## Mn2InGe in P4/mmm
DFT (LDA) results
remark: doubtful: it includes the strain energy of another functional's geometry
enthalpy of formation: 0.17 eV atom⁻¹

## naphthalene (C10H8)
HSE06+D3(BJ) results
remark: doubtful: it includes the strain energy of another functional's geometry
enthalpy of formation: -0.02 eV atom⁻¹
measured: formation enthalpy 0.04522 eV/atom (298.15 K, combustion calorimetry)

## hexagonal La5As3 in P6_3/mcm
SevenNet-0 (machine-learned potential) results
remark: doubtful: it relaxed to a cell whose proportions differ from the given one's by over 8%
enthalpy of formation: -1.11 eV atom⁻¹

## Ag2CuAl6 in Immm
MACE-MPA-0 (machine-learned potential) results
enthalpy of formation: -0.06 eV atom⁻¹

## trigonal Eu2SiN2O2 in P-3m1
SevenNet-0 (machine-learned potential) results
enthalpy of formation: -1.42 eV atom⁻¹

## orthorhombic Sn2Si11C in Imm2
DFT-PBEsol results
enthalpy of formation: 0.23 eV atom⁻¹

## tetragonal Al3MgEu in I-4m2
SevenNet-0 (machine-learned potential) results
enthalpy of formation: -0.23 eV atom⁻¹

## rhombohedral TiSHCl in R3m
rVV10 results
enthalpy of formation: -1.19 eV atom⁻¹

## orthorhombic PtPd3V4 in Fmm2
AM05 results
remark: doubtful: it includes the strain energy of another functional's geometry
enthalpy of formation: -0.29 eV atom⁻¹

## orthorhombic TaSn2MnO8 in Imm2
AM05 results
remark: doubtful: it includes the strain energy of another functional's geometry
enthalpy of formation: -1.91 eV atom⁻¹

## Ag2SnGeTe4 in Fmm2
DFT-HSE06 results
remark: doubtful: it includes the strain energy of another functional's geometry
enthalpy of formation: -0.13 eV atom⁻¹

## monoclinic NiMn2PdPt2Co2 in C2/m
r²SCAN+rVV10 results
enthalpy of formation: -0.30 eV atom⁻¹

## Al7P2As3Bi2 in R3m
MS0 results
remark: doubtful: it includes the strain energy of another functional's geometry
enthalpy of formation: -0.42 eV atom⁻¹

## K8NaLi3P4 in Imm2
DFT-r2SCAN results
enthalpy of formation: -0.44 eV atom⁻¹

## BaSrPb2S4 in P2/m
DFT-PBEsol results
enthalpy of formation: -1.34 eV atom⁻¹

## monoclinic NbTaC2 in C2/m
revTPSS results
remark: doubtful: it includes the strain energy of another functional's geometry
enthalpy of formation: -0.46 eV atom⁻¹

## orthorhombic SnGe2SiO8 in Cmmm
DFT-PBEsol results
enthalpy of formation: -1.94 eV atom⁻¹

## rhombohedral AsNi2GaO6 in R3
DFT-HSE06 results
enthalpy of formation: -1.50 eV atom⁻¹

## tetragonal AuNi2Hf2 in P4/mbm
SevenNet-l3i5 (machine-learned potential) results
enthalpy of formation: -0.61 eV atom⁻¹

## trigonal ZnCa2O3 in P-3m1
DFT-PBEsol results
enthalpy of formation: -2.47 eV atom⁻¹

## rhombohedral MgCaC2N4 in R-3m
WC results
enthalpy of formation: -0.85 eV atom⁻¹

## orthorhombic SnAu3Cu2 in Cmmm
PET-OMAD-S (machine-learned potential) results
enthalpy of formation: -0.02 eV atom⁻¹

## cubic NiTi7 in Im-3m
BEEF-vdW results
enthalpy of formation: 0.02 eV atom⁻¹

## trigonal Ba2SrTe3 in P-3m1
DFT-PBEsol results
enthalpy of formation: -1.77 eV atom⁻¹

## monoclinic AlCsS2 in C2/c
SCAN results
enthalpy of formation: -1.60 eV atom⁻¹

## orthorhombic SnCuHf in Pnma
DFT-r2SCAN results
enthalpy of formation: -0.29 eV atom⁻¹

## tetragonal Al2Fe3Ti in P4/mmm
AM05 results
remark: doubtful: it includes the strain energy of another functional's geometry
enthalpy of formation: -0.40 eV atom⁻¹

## rhombohedral ZnNa4As2 in R-3m
DFT-HSE06 results
enthalpy of formation: -0.49 eV atom⁻¹

## orthorhombic RhTa in Pnma
PET-MAD-S 1.6 (machine-learned potential) results
enthalpy of formation: -0.43 eV atom⁻¹

## tetragonal In3N2As in I-4m2
DFT-r2SCAN results
enthalpy of formation: -0.02 eV atom⁻¹

## tetragonal strontium thioaluminate (SrAl2S4) in I422
DFT (LDA) results
remark: doubtful: it includes the strain energy of another functional's geometry
enthalpy of formation: -1.56 eV atom⁻¹

## cubic PbIn2 in Fm-3m
r²SCAN+D3(BJ) results
remark: doubtful: it includes the strain energy of another functional's geometry
enthalpy of formation: 0.11 eV atom⁻¹